Formula	Symmetry	System	Method	Remark	Average volume per atom [Å³ per atom]	lab value
TiMo2	Cmmm	-	BEEF-vdW	-	15.9	-
La2CCl	R-3m	-	LAK	-	24.5	volume = 23.54 Å³/atom (diffraction)
RuLiO3	Pmmm	-	MACE-MPA-0 (machine-learned potential)	-	11.8	-
Ca2MgTe2S	Immm	-	PBEsol	-	26.8	-
Cs2ScO6Cl	Fm-3m	-	r2SCAN	-	13.3	-
Pb2CdSnSe4	R3m	uniaxial strain ∥ [0001]: +1.6%	SCAN+rVV10	-	27.0	-
Au2ZnGeS3Te	Cm	-	r2SCAN	-	23.5	-
Ta5Au	P2/m	-	PBEsol	-	17.4	-
V5Ir	Cmmm	-	PBEsol	-	13.0	-
WMnIrRh	I-4m2	-	PET-OMat-S (machine-learned potential)	not the ground state	14.2	-
Cs2NaInBr3Cl3	Fmm2	-	PBEsol	-	31.5	-
ZrNb3C4	Pmmm	-	PET-OMat-S (machine-learned potential)	-	11.8	-
BN	Fmm2	-	r2SCAN+rVV10	-	8.9	BN (F-43m): volume = 5.91 Å³/atom (diffraction)
Ta2Nb2AsN3	Pmm2	-	MACE-MPA-0 (machine-learned potential)	doubtful: it relaxed to a cell whose proportions differ from the given one's by over 8%	12.7	-
Mg2SO	Cmmm	-	PBEsol	-	17.3	-
In4NSb2As	Pm	-	SevenNet-l3i5 (machine-learned potential)	-	28.6	-
FrAuSe	Cmcm	-	r2SCAN	-	38.7	-
GaAl3Sb4	R3m	-	SCAN+rVV10	-	29.1	-
FrYSe2	R-3m	-	HSE06	-	33.3	-
LaPtSb	F-43m	-	r2SCAN	-	26.6	-
K2PbO3	Cmc2_1	-	r2SCAN+rVV10+SOC	-	18.1	K2PbO3 (P63/mcm): volume = 15.87 Å³/atom (diffraction)
Ga3AlN2As2	Cm	-	LDA	-	15.9	-
Ga2SeS	P1	-	rVV10	doubtful: it relaxed to a cell whose proportions differ from the given one's by over 8%	24.2	-
SnSi7C2Ge6	Imm2	-	HSE06	-	19.0	-
WZnAl2	I-4m2	-	PET-MAD-S 1.6 (machine-learned potential)	-	14.6	-
Zn2SiGeSe6	R3	-	PET-OMat-S+D3(BJ) (machine-learned potential)	-	21.7	-
CsSbCl6	R-3	+1.2% (0001) biaxial strain	LDA	-	27.2	-
ScInAlN3	P3m1	+2% (0001) biaxial strain	HSE06	-	11.0	-
NbNiCo4	F-43m	-	r2SCAN+rVV10	-	11.9	-
In3Ga2P4Sb	R3m	+1.6% (0001) biaxial strain	GFN1-xTB (tight binding)	-	26.4	-
SnH	R-3m	-	rev-vdW-DF2	-	19.6	-
zinc-blende SiC	-	+4.5% (111) biaxial strain	WC	-	11.3	unstrained SiC (F-43m): volume = 10.35 Å³/atom (diffraction)